CsAmTe2 (R-3m) by HSE06 -> theoretical band gap 0.38 eV
HfTaW4 (F-43m) by r2SCAN -> field gradient Vzz (Hf) 0.00 ×10²¹ V/m², field gradient Vzz (Ta) 0.00 ×10²¹ V/m², field gradient Vzz (W) -17.6 ×10²¹ V/m², field gradient's asymmetry (W) 0.00
C26H22MnN12 (P-1) by r2SCAN+rVV10 -> electrons per atom (filled shells, H 1s) 0.6, band centre from the valence band top (filled shells, H 1s) -7.20 eV
LaMg2GeN (Cmcm) by r2SCAN -> interband ε2 (0.5 eV) 0.90, interband ε2 (0.75 eV) 1.6, interband ε2 (1 eV) 2.2, interband ε2 (1.25 eV) 4.4, interband ε2 (1.5 eV) 8.3, interband ε2 (2 eV) 14
Sn3W(PO4)6 (R3) by r2SCAN -> field gradient Vzz (W) -1.96 ×10²¹ V/m², field gradient's asymmetry (W) 0.00
K3PmEr2Te6 (C2/m) by r2SCAN+rVV10 -> electron mass (along b) 0.41 m_e, electron mass (along a) 0.41 m_e, electron mass (normal to the ab plane) 0.74 m_e
K3Ac2PuO6 (C2/m) by HSE06 -> theoretical band gap 2.37 eV
TiTaO4 (Cmmm) by r2SCAN+U -> mean Bader charge (Ti) 2.12 e, mean Bader charge (Ta) 3.03 e, mean Bader charge (O) -1.29 e
Cu2IrO5 (C2/c) by r2SCAN -> log moment slope with log volume -0.94, hydrostatic bulk modulus 149 GPa
Cd4AsTe2I (I-42m) by r2SCAN+rVV10 -> distance to the next valence band 0.00 eV
Ba2ZnF6 (I4/mmm) by r2SCAN -> electron mass (in the ab plane) 0.57 m_e, electron mass (along c) 0.69 m_e
PbHBrF2 (P21/m) by r2SCAN -> hole mass (along a) 0.34 m_e, hole mass (along b) 2.0 m_e, hole mass (normal to the ab plane) 30 m_e
Pd4SbTe (Cmc21), recoil-free γ-ray resonance absorption by antimony-121 by r2SCAN -> isomer shift against InSb (Sb) 0.84 mm/s, quadrupole coupling (Sb) -6.40 mm/s, field gradient Vzz (Sb) 14.6 ×10²¹ V/m², field gradient's asymmetry (Sb) 0.14
Fr4NpO5 (I4), recoil-free γ-ray resonance absorption by neptunium-237 by r2SCAN -> isomer shift against NpAl2 (Np) -55 mm/s
Ti7Bi (I4/mmm) by r2SCAN -> log moment slope with log volume 3.70, hydrostatic bulk modulus 107 GPa
C13H9BF2N2S (Cc) by r2SCAN+rVV10 shifted to the HSE06 gap -> refractive index at 589 nm (at 28° from c) 1.67, refractive index at 589 nm (at 48° from a) 2.77, refractive index at 589 nm (along b) 2.84
Cs2SbCl6 (I41/amd) by HSE06 -> theoretical band gap 0.16 eV
Rb2NpO2Cl4 (C2/m) by HSE06 -> sizes of the largest moments within atomic spheres (Np) 0.81 μB
HfPt6Zn (P4/mmm) by r2SCAN -> nearest neighbours (Pt–Pt) 2.76 Å, nearest neighbours (Pt–Zn) 2.76 Å, nearest neighbours (Hf–Pt) 2.81 Å
niobium dioxyfluoride (NbO2F) (Cc) by r2SCAN -> shear modulus 42.9 GPa, Young's modulus 79.2 GPa, Poisson ratio -0.08, density 4.03 g/cm³, hydrostatic bulk modulus 16.3 GPa, universal anisotropy index 2.8; vs expt.: NbO2F (Pm-3m): density = 4 g/cm³; NbO2F (alloy, Pm-3m): bulk modulus = 24.8 GPa (synchrotron X-ray diffraction in a diamond anvil cell)
YScPd14 (P4/mmm) by r2SCAN -> permittivity at 633 nm (ε1) -2.8, permittivity at 633 nm (ε2) 19
C6H6F4N4O8 (P21/c) by HSE06 -> theoretical least direct gap 5.88 eV, theoretical band gap with spin-orbit coupling 5.88 eV
La2ZnSnS5 (Cmc21) by r2SCAN shifted to the HSE06 gap -> refractive index at 589 nm (along a) 3.28, refractive index at 589 nm (along b) 3.37, refractive index at 589 nm (along c) 3.24
YMg2Au2Zn2 (R-3m) by r2SCAN -> states at Fermi level with spin-orbit coupling 0.43 per eV per atom